First-principles data

orthorhombic Mg8SeTe7 in Pmm2, +3% uniaxial strain along [010]
functional: mTASK
hole mass (harmonic mean over directions): 0.602 m_e

monoclinic PtFe4Ni3 in C2, +3% uniaxial strain along [100]
functional: r²SCAN
net moment: 1.8 μB/atom

rhombohedral As4Te3 in R-3m, +1.6% biaxial strain in the (0001) plane
functional: M06-SX
density of states within about 0.2 eV of the Fermi level: 0.043 states/eV per atom

hexagonal Sn4CdTe5 in P-6m2
functional: GGA-PBEsol
density of states within about 0.4 eV of the Fermi level: 0.185 states/eV per atom

monoclinic ZrGeO4 in P21/c
functional: MACE-MPA-0 (machine-learned potential)
remark: without LO-TO splitting
top optical phonon: 733 cm-1
experiment: ZrGeO4 (I41/a): highest zone-centre phonon = 802 cm⁻¹ (powder, Raman spectroscopy)

tetragonal CrPt2Cd in P4/mmm, +2.4% uniaxial strain along [110], other dimensions held
functional: HSE06
net moment: 0.0 μB/atom

RbIrS2 in P-3m1
functional: r²SCAN
mean electron mass: 0.45 m_e

AuCuAgSn in Ama2
functional: r²SCAN
density of states within about 0.2 eV of the Fermi level: 0.275 states/eV per atom